{"compound": "ordered Ga0.2Al0.8N", "space_group": "I4/m, no. 87", "system": "pressurized to 16 GPa", "method": "GGA-PBEsol", "cell volume per atom [Å^3/atom]": 8}
{"compound": "ordered Zr0.5Ti0.5Zn2", "space_group": "F-43m, no. 216", "system": "biaxial ε∥ = +1.5%, (001) plane", "method": "PET-OMat-S (machine-learned potential)", "strain energy per atom [meV/atom]": 4.185, "average of the two in-plane principal stresses (tension taken as positive) [GPa]": 2.705}
{"compound": "ordered Mg0.5Hg0.5S", "space_group": "Pmn21, no. 31", "method": "GGA-PBEsol", "K0 [GPa]": 57}
{"compound": "CdSc2S4", "space_group": "P-42m", "method": "GGA-PBEsol", "θD^el [K]": 205.0}
{"compound": "SiCN2", "space_group": "Pmn21, no. 31", "system": "(001) biaxial strain, ε∥ = +3%, ε⊥ = 0", "method": "GGA-PBEsol", "remark": "without LO-TO splitting", "highest-frequency Γ mode without LO–TO splitting [cm⁻¹]": 1097}
{"compound": "RbZnScBr6", "space_group": "P312", "method": "GGA-PBEsol", "cell volume per atom [Å^3/atom]": 34}
{"compound": "Rb5HBr3F", "space_group": "Cm, no. 8", "method": "HSE06", "lowest zone-centre optic mode frequency (negative when imaginary) [cm⁻¹]": 27.28}
{"compound": "HfCoCuAl", "space_group": "Pmm2", "method": "PBEsol+DMFT", "remark": "doubtful: differences from other cells or methods may come from unequal k-meshes, smearings or other settings", "effective mass enhancement": 1.281}
{"compound": "beta-GaTe", "observed": "GaTe (C2/m): thermal conductivity 8 W/(m K) (single crystal, 300 K, laser flash)", "method": "r2SCAN+D3(BJ)", "lowest zone-centre optic mode frequency (negative when imaginary) [cm⁻¹]": 17.38, "lattice thermal conductivity at 300 K, averaged over x, y and z [W/m-K]": 11.22, "in-plane (⊥ c) lattice thermal conductivity at 300 K [W/m-K]": 16.28, "isotopically pure lattice thermal conductivity κ_pure at 300 K, averaged over x, y and z [W/m-K]": 11.79}
{"compound": "SnGe2C", "space_group": "R3m", "system": "-2% biaxial strain in the (0001) plane", "method": "GGA-PBEsol", "remark": "doubtful", "300 K lattice-scattering resistivity in the basal plane [uOhm cm]": 67.66, "c-axis electron-phonon resistivity at 300 K [uOhm cm]": 114.9, "total EPC strength λ": 0.176, "mean free path of electrons at 300 K [nm]": 11.95}
{"compound": "AlGaSc", "space_group": "Pmma, no. 51", "method": "GGA-PBEsol", "cell volume per atom [Å^3/atom]": 17}
{"compound": "Ba4AgZn", "space_group": "P4/mmm", "method": "r2SCAN+SOC", "E_form [eV per atom]": -0.2}
{"compound": "NiGe", "space_group": "P213, no. 198", "method": "LDA", "remark": "doubtful: the average over energy may be far from the value at the Fermi level itself, and can even change the other way", "electronic DOS in a window of about ±0.2 eV centered on the Fermi energy [states/eV per atom]": 0.401}
{"compound": "BiInNi2Ti2", "space_group": "I-42d, no. 122", "method": "HISS", "K0 [GPa]": 136}
{"compound": "V3C2N", "space_group": "Immm", "system": "+0.5% biaxial strain in the (001) plane", "method": "HISS", "electronic DOS in a window of about ±0.2 eV centered on the Fermi energy [states/eV per atom]": 0.376, "strain energy per atom [meV/atom]": 1.039, "average of the two in-plane principal stresses (tension taken as positive) [GPa]": 3.906}
{"compound": "B2NAs", "space_group": "Pmn21, no. 31", "method": "r²SCAN", "E_form [eV per atom]": 0.0}
{"compound": "In3Cu3AuAg2Y3", "space_group": "Imm2, no. 44", "method": "LDA", "electronic DOS in a window of about ±0.4 eV centered on the Fermi energy [states/eV per atom]": 0.385}
{"compound": "HfTa2N", "space_group": "P4/nmm", "method": "AM05", "electronic DOS in a window of about ±0.2 eV centered on the Fermi energy [states/eV per atom]": 0.652}
{"compound": "In3AgAs2S2", "space_group": "P-4m2, no. 115", "system": "pressurized to 3 GPa", "method": "MN15", "computed E_gap [eV]": 2.1}
{"compound": "ordered CaAl0.5Ga0.5TaO5", "space_group": "C2, no. 5", "method": "r²SCAN", "cell volume per atom [Å^3/atom]": 13}
{"compound": "SnRhV", "space_group": "F-43m, no. 216", "system": "cell parameters taken from TaRhSn", "method": "PBEsol+DMFT", "computed E_gap [eV]": 0.3}
{"compound": "RuNbZrC", "space_group": "P-6m2, no. 187", "method": "PET-MAD-S 1.6 (machine-learned potential)", "lowest zone-centre optic mode frequency (negative when imaginary) [cm⁻¹]": 41.41}
{"compound": "NiMoHfSi2", "space_group": "I-4m2, no. 119", "method": "r²SCAN", "E_form [eV per atom]": -0.4}
{"compound": "RhBaGeSi2", "space_group": "I4mm, no. 107", "method": "GGA-PBEsol", "remark": "without LO-TO splitting", "highest-frequency Γ mode without LO–TO splitting [cm⁻¹]": 320}
{"compound": "PbHgCu2S4", "space_group": "I-42m, no. 121", "method": "GAM", "E_form [eV per atom]": -0.1}
{"compound": "Y2Na2S2TeSe", "space_group": "Amm2", "method": "r²SCAN", "E_form [eV per atom]": -1.9}
{"compound": "MoAsP", "space_group": "C2/m", "method": "SOGGA", "electronic DOS in a window of about ±0.2 eV centered on the Fermi energy [states/eV per atom]": 0.338}
{"compound": "PdAu2In", "space_group": "I-4m2", "method": "PET-OMAD-S (machine-learned potential)", "θD^el [K]": 179.0}
{"compound": "Ag2La2O5", "space_group": "C2/m, no. 12", "system": "pressurized to 8 GPa", "method": "EV93", "electronic DOS in a window of about ±0.2 eV centered on the Fermi energy [states/eV per atom]": 0.273}
{"compound": "InAlGa4Ni6", "space_group": "I4/mmm, no. 139", "method": "r2SCAN+rVV10", "cell volume per atom [Å^3/atom]": 12}
{"compound": "HfZrO4", "space_group": "P-421m", "method": "GGA-PBEsol", "lowest zone-centre optic mode frequency (negative when imaginary) [cm⁻¹]": 89.59, "lattice thermal conductivity at 300 K, averaged over x, y and z [W/m-K]": 14.72, "in-plane (⊥ c) lattice thermal conductivity at 300 K [W/m-K]": 13.27, "lattice thermal conductivity κL along c at 300 K [W/m-K]": 17.64, "isotopically pure lattice thermal conductivity κ_pure at 300 K, averaged over x, y and z [W/m-K]": 14.83}
{"compound": "YCaAgF6", "space_group": "P3, no. 143", "method": "GGA-PBEsol", "CBM effective mass [mₑ]": 0.65}